r2SCAN gives WNbS2Te2 [#156] (+0.5% [1-100] uniaxial strain) a density of states within about 0.2 eV of the Fermi level of 0.608 states/eV per atom.
MACE-MPA-0 (machine-learned potential) predicts that spinel CdSc2S4 has a volume of 22.8 Å³ per atom.
MACE-MPA-0 (machine-learned potential) predicts that ZrGe2 [Cmcm] (+2.4% uniaxial strain along [100]) has a volume of 18.4 Å³ per atom. In the lab, unstrained ZrGe2 (Cmcm) shows a volume of 17.78 Å³/atom (diffraction).
PBEsol gives Pt2YSi2 [#129] a density of states within about 0.2 eV of the Fermi level of 0.487 states/eV per atom.
PBE+D3(BJ) gives t-tellurium ((10-10)-plane biaxial strain: -1.5%, cell clamped out of plane) (remark: without LO-TO splitting) a highest zone-center phonon frequency of 131 cm⁻¹. When unstrained Te (trigonal, P3121) is measured, the highest zone-centre phonon is 140 cm⁻¹ (300 K, Raman scattering).
PBE+U gives Cr4CaO7 [#15] a net magnetic moment of 1.00 μB per atom.
PBEsol predicts that Sn3In3Au2Ni2 [#156] ((10-10)-plane biaxial strain: +1.6%, cell clamped out of plane) has a theoretical band gap of 0.00 eV.
PBEsol predicts that CdTeO4 (cadmium tellurate) [#216] (1.5 GPa) has a theoretical band gap of 1.93 eV.